Simulation summary

When Te substituting for S in CuS2 (space group Pa-3) (12.5% Te) is calculated with PBE+D3(BJ), the electronic DOS in a window of about ±0.4 eV centered on the Fermi energy is 0.519 states/eV per atom.
When Vac_O^× (3-fold site) in cubic Bi13O20 (space group I23) (33-atom cell, Bi-rich growth conditions) is calculated with SevenNet-l3i5 (machine-learned potential), the E_form is 0.1 eV.
We ran GGA-PBE on Te_Sb in monoclinic Al4PAs2Sb (space group Pm) (substituted fraction x = 1/4) (remark: doubtful: it includes the strain energy of another functional's geometry) and found that its substitution energy is 0.4 eV.
We ran rev-vdW-DF2 on hexagonal SnMoSe4 (space group P-6m2) and found that its electronic DOS in a window of about ±0.4 eV centered on the Fermi energy is 0.320 states/eV per atom.
We ran HSE on a (11-20)-oriented rhombohedral PbSnTe2 surface (space group R-3m) (9.2 Å thick film) and found that its ionization potential (IP) is 4.9 eV.
We ran LDA on tetragonal AgAuRe2O8 (space group I-4) (remark: doubtful) and found that its hole eff. mass (directional harmonic avg.) is 1.976 m_e.
When orthorhombic Ga3PAs2 (space group Imm2) is calculated with GGA-PBE (remark: doubtful: it includes the strain energy of another functional's geometry), the formation energy from the elements is -0.3 eV/atom.
We ran rSCAN on the (001) surface of InCl (space group Cmcm) (13.4 Å film) and found that its electron affinity χ is 3.3 eV.
We ran HSE06@PBE on a (100)-oriented orthorhombic NaGeNO surface (space group Pca21) (14.0 Å thick film) and found that its ionization potential (IP) is 6.5 eV.
We ran GGA-PBEsol on Vac_Ge^× in rhombohedral Si2CGe (space group R3m) (28 atoms per supercell, pure elements as reference) and found that its E_form is -1.9 eV.
We ran LDA on an atomically thin sheet of trigonal ZrSSe (space group P-3m1) (layer count 4) and found that its electron affinity χ is 5.6 eV.
When alpha-cobalt (space group P63/mmc) is calculated with PET-OMat-S (machine-learned potential), the cell volume per atom is 11 Å3/atom. As measured, it has a volume of 11.08 Å³/atom (diffraction).
We ran r²SCAN on a (110)-oriented chalcopyrite copper gallium diselenide surface (5.9 Å thick film) and found that its avg. NN distance r_NN is 2.362 Å, its separation of the film's two opposite outermost atomic planes is 4.579 Å and its shortest interatomic distance d_min is 2.324 Å.
When a (10-10)-oriented hcp yttrium surface (space group P63/mmc) (9.3 Å thick film) is calculated with GGA-PBEsol, the electronic DOS in a window of about ±0.2 eV centered on the Fermi energy is 1.976 states/eV per atom.
We ran LDA on an atomically thin sheet of tetragonal tin monoxide (layer count 3) and found that its electron affinity χ is 4.3 eV. Experiment gives SnO (P4/nmm) an electron affinity of 3.8 eV (printed film about 4 nm thick, UPS).
When orthorhombic In2BAs3 (space group Imm2) is calculated with GGA-PBEsol, the cell parameter a is 3.912 Å, the lattice parameter b is 11.90 Å, the unit-cell edge length c is 5.784 Å, the calculated density is 5.738 g/cc, the avg. NN distance r_NN is 2.272 Å and the shortest interatomic distance d_min is 2.063 Å.
We ran WC on a (111)-oriented cubic Cu3Ni surface (space group Pm-3m) (6.1 Å thick film) and found that its work function φ is 5.0 eV.
We ran GGA-PBE on Vac_Ge^× (site 2 of 7) in triclinic ordered Ge0.7Si0.3 (space group P1) (30-atom simulation cell) and found that its average displacement of first-nearest-neighbor atoms away from the defect site is -0.336 Å and its maximum change in position of a host atom is 0.352 Å.
We ran PET-OMat-S (machine-learned potential) on a (001)-oriented orthorhombic Ti2CrN3 surface (space group Immm) (13.2 Å thick film) and found that its γ_surf is 2.4 J m-2.
We ran GGA-PBE on a (11-20)-oriented trigonal lanthanum lutetium oxide surface (space group P3m1) (5.6 Å thick film) and found that its ionization potential (IP) is 4.1 eV.
When an atomically thin sheet of monoclinic WSTe (space group Cm) (1L) is calculated with PBE+D3(BJ) (remark: doubtful), the ionization potential (IP) is 5.2 eV.
When monoclinic ordered W0.25Mo0.75O3 (space group Pm) is calculated with LDA (remark: doubtful: it includes the strain energy of another functional's geometry), the formation energy from the elements is -2.3 eV/atom.
We ran GGA-PBE on monoclinic InGaAl2PN3 (space group Pm) and found that its mean interatomic distance between nitrogen and its 4 nearest neighbouring atoms is 2.091 Å and its mean interatomic distance between phosphorus and its 4 nearest neighbouring atoms is 2.360 Å.
When Sn3Ge4C3 (space group Cm) is calculated with GGA-PBEsol (remark: doubtful: it includes the strain energy of another functional's geometry), the formation energy from the elements is 0.6 eV/atom.
We ran GGA-PBEsol on a (001)-oriented fcc iron surface (3.5 Å thick film) (remark: not the ground state; doubtful: it includes the strain energy of another functional's geometry) and found that its γ_surf is 2.8 J m-2. Experiment gives Fe (γ, Fm-3m) a mean surface energy of 2.15 J/m² (high temperature, near melting point).
We ran GGA-PBE on a (010)-oriented monoclinic BaSb2 surface (space group C2/m) (12.9 Å thick film) and found that its avg. NN distance r_NN is 3.128 Å, its separation of the film's two opposite outermost atomic planes is 10.48 Å and its shortest interatomic distance d_min is 2.847 Å.
When Nb_Ti in monoclinic titanium orthosilicate (space group C2) (substituted fraction x = 1/6) is calculated with GGA-PBEsol, the cell parameter a is 5.662 Å, the lattice parameter b is 9.634 Å, the unit-cell edge length c is 9.065 Å, the average nearest-neighbor distance at the 4-coordinate dopant site is 1.878 Å and the change in average atomic volume is 0.492 %.
We ran GGA-PBE on a (11-20)-oriented hexagonal ordered Hf0.5Zr0.5N surface (space group P-6m2) (7.9 Å thick film) and found that its work function φ is 3.8 eV.
When an atomically thin sheet of Bi5SbTe3Se6 is calculated with PBEsol+D3 (remark: doubtful), the electron affinity χ is 4.9 eV.
When monoclinic CaY2TeSe3 (space group Pm) is calculated with GGA-PBEsol, the calculated energy gap is 0.9 eV.
When rhombohedral BaMgC2O6 (space group R-3m) is calculated with SevenNet-l3i5 (machine-learned potential), the cell volume per atom is 13 Å3/atom. Measurements on BaMgC2O6 (R-3m) find a volume of 12.21 Å³/atom (diffraction).
We ran r2SCAN+rVV10 on an atomically thin sheet of 4H-tin disulfide (1L) (remark: doubtful: it includes the strain energy of another functional's geometry) and found that its formation energy from the elements is -0.5 eV/atom.